Calculated properties

* Y3Cd2Ag (space group P4/mmm): PET-MAD-S 1.6 (machine-learned potential) volume per atom 25 A^3/atom
* trigonal Cd₄Hg₂S₃Se₃ (space group P3m1): DFT (r2SCAN) volume per atom 27 A^3/atom
* Sn2Si3 (space group Imm2), at 3 GPa: GFN1-xTB (tight binding) volume per atom 25 A^3/atom
* cubic Cu₄ZrIn (space group F-43m): r2SCAN+rVV10 volume per atom 14 A^3/atom
* tetragonal InMn₂AgTe₄ (space group I-42m): DFT-PBEsol volume per atom 31 A^3/atom
* monoclinic PtEu₄ (space group P2/m): DFT-PBEsol volume per atom 35 A^3/atom
* trigonal Sn₂AuNi₂ (space group P3m1), at 3 GPa: DFT (r2SCAN) volume per atom 17 A^3/atom
* tetragonal V₂HfO₄ (space group I4₁/amd): r2SCAN+D3(BJ) volume per atom 10 A^3/atom
* orthorhombic GaInBa₂O₅ (space group Ima2): rMS-RPBEl volume per atom 16 A^3/atom
* ε-Bi2O3 (space group Pccn), +1.5% biaxial strain in the (100) plane: MACE-MPA-0 (machine-learned potential) (remark: doubtful: it relaxed to a cell whose proportions differ from the given one's by over 8%) volume per atom 21 A^3/atom [measured: unstrained Bi2O3 (Pccn): volume = 17.62 Å³/atom (293 K, diffraction)]
* tetragonal Ga₃RuSr (space group I4mm): LAK volume per atom 21 A^3/atom
* Cs2Sb2STe3 (space group P1): PET-MAD-S 1.6 (machine-learned potential) volume per atom 45 A^3/atom